Calculated properties

Compound	Symmetry	System	Theory	Volume [Å³ per atom]	experimental value
CdO₆Sn₂Zn	R3, #146	-	DFT-PBE	13	-
NaLiFe2P2	P4mm	+1% biaxial strain in the (001) plane	PET-MAD-S 1.6 (machine-learned potential)	15	-
In3NPAs	P3m1	-1.5% uniaxial strain along [0001]	DFT-PBE	24	-
Ge₃Ni₄Pt₄Si₅	Pm, #6	-	DFT-PBEsol	14	-
N₈Si₅Ti	Pm, #6	-	SevenNet-0 (machine-learned potential)	11	-
AgRu	Pmmn, #59	-	MACE-MPA-0 (machine-learned potential)	16	-
AlNiTi	Amm2, #38	+1% uniaxial strain along [010]	PET-OMat-S (machine-learned potential)	14	-
body-centered cubic Ag	-	-	DFT-PBE	18	Ag (Fm-3m): volume = 16.87 Å³/atom (diffraction)
CdHgSe₂	P3m1, #156	+0.75% uniaxial strain along [1-100]	DFT-PBE	30	-
HLiO₆V₂	R3, #146	-	DFT-PBEsol	9	-
TaW2	Fmmm	-0.75% uniaxial strain along [010]	EAM (force field)	16	-
Ag₆SiZn	Pmm2, #25	-	WC	16	-